Simulation summary

orthorhombic Hf$_2$LaKO$_6$ (#44) by DFT-PBE → calculated min. direct gap 4.016 eV
alpha-gallium oxide by HSE06@PBE → calculated min. direct gap 4.603 eV; vs experiment: smallest direct gap 5.32 eV (corundum)
rhombohedral NbBiLi$_2$O$_6$(11$\bar{2}$0) (#148), 10.3 Å film by DFT-PBE → calculated min. direct gap 1.178 eV
α-cadmium sulfate(100) (#31), 6.5 Å film by r²SCAN+D3(BJ) → calculated min. direct gap 4.023 eV
TlGa3Ge4Te4 (Cm), sheet, 2 layers by PBE0+D3(BJ) (remark: doubtful: the step to a band edge, which was taken from another method's bands, may not hold here) → calculated min. direct gap 1.240 eV
rhombohedral Ga$_5$P$_2$As$_3$(11$\bar{2}$0) (#160), 6.0 Å film by DFT (LDA) → calculated min. direct gap 0.573 eV; vs experiment: bulk GaAs0.6P0.4 (alloy, F-43m): band gap 1.91 eV (300 K)
cubic sodium sulfide (Na$_2$S) (#225), (110) surface, 20.3 Å film by HSE06@PBE → calculated min. direct gap 3.460 eV
LiInTe2 (P3m1), (11-20) surface, 4.5 Å film by DFT-PBEsol → calculated min. direct gap 2.172 eV; vs experiment: bulk LiInTe2 (chalcopyrite, I-42d): band gap 1.46 eV
SiGeO4 (P21) by HSEsol → calculated min. direct gap 6.162 eV
diamond cubic silicon(111), 9.4 Å film, hydrogen-capped by HSEsol → calculated min. direct gap 2.517 eV; vs experiment: bulk Si (Fd-3m): smallest direct gap 3.37 eV (298 K)
tetragonal zirconium germanate (ZrGeO$_4$) (#88) by BLYP → calculated min. direct gap 4.067 eV
monoclinic Zn$_3$STe$_2$(010) (#8), 12.6 Å film by HSE06@PBE → calculated min. direct gap 2.213 eV
3R-MoS2 (R3m), sheet, 3 layers by HSE06@PBE → calculated min. direct gap 2.087 eV
orthorhombic aluminum oxychloride (AlOCl) (#59), atomically thin sheet, 3 layers by optB86b-vdW → calculated min. direct gap 6.158 eV
monoclinic magnesium metagermanate (MgGeO$_3$) (#12), (100) surface, 5.3 Å film by DFT-PBEsol → calculated min. direct gap 1.895 eV; vs experiment: bulk MgGeO3 (Pbca): optical gap 5.68 eV (polycrystal, 295 K, diffuse reflectance)
orthorhombic hafnium oxide (HfO$_2$) (#29), (100) surface, 7.8 Å film by HSE06@PBE (remark: doubtful: a label or description may not fit the structure that was computed) → calculated min. direct gap 5.924 eV; vs experiment: bulk HfO2 (monoclinic, P21/c): smallest direct gap 5.61 eV (powder, 300 K, diffuse reflectance)